Simulation summary

WNi3Cu2 in No. 38 by r2SCAN -> volume 12 Å³ per atom
As2S3 in P-1 by the learned potential PET-MAD, at its own relaxed structure and not DFT's -> MLIP-relaxed volume 26.63 Å³ per atom, MLIP formation energy (MLIP-relaxed structures) -0.159 eV per atom, ML-potential decomposition energy (negative if stable, all structures relaxed with the same potential) -16 meV per atom [experimental value: volume 24.42 Å³/atom (diffraction); As2S3 (amorphous): formation enthalpy -66.9 kJ/mol (298.15 K)]
CsTaS4 in No. 9 by HSE06 -> computed E_g (direct) 2.05 eV, ρ_calc 4.00 g/cm³, E_hull (compound itself excluded from the hull) 19 meV per atom
Nb4Fe4BeAl15 in No. 115 by r2SCAN -> maximum local magnetic moment 2.65 Bohr magnetons, μ_0M 0.00 T, magnitude of the spin polarisation of the Fermi-level density of states 0.00 %, magnetic energy difference ΔE = E_other − E_FM (lowest-energy other order) -62 meV per magnetic atom